## BaCaTi2O6 [P4/mmm], -0.75% biaxial strain in the (001) plane
PET-MAD-S 1.6+D3(BJ) (machine-learned potential) results
mean atomic volume: 11.8 A^3/atom

## Ge2SiC [R3m], at 4 GPa
DFT (PBE) results
remark: doubtful
c-axis lattice parameter: 18.55 Å

## rock-salt CdTe [Fm-3m]
DFT (PBE) results
average DOS within approximately ±0.2 eV of the Fermi level: 0.427 states/eV per atom
average Fermi velocity: 5.538 10⁵ m/s

## Ti-Ru compound TiRu [P6̄m2]
revPBE results
average DOS within approximately ±0.2 eV of the Fermi level: 0.971 states/eV per atom
average Fermi velocity: 3.822 10⁵ m/s

## cubic barium titanate, at 1.5 GPa
DFT (PBEsol) results
mean atomic volume: 12.5 A^3/atom
observed: BaTiO3 (Pm-3m) at ambient pressure: volume 13.14 Å³/atom (298 K, diffraction)

## lutetium magnesium aluminum carbide (LuMgAlC₂) [P4̄m2]
optB88-vdW results
computed minimum direct band gap: 1.212 eV

## cadmium mercury fluoride (Cd₂HgF₆) [Immm]
DFT-LDA results
computed band gap: 2.04 eV

## hafnium zirconium titanium oxide (Hf₂ZrTiO₈) [P4̄m2], +1.6% biaxial strain in the (001) plane
DFT-LDA results
remark: without LO-TO splitting
ω_max(Γ): 668 cm⁻¹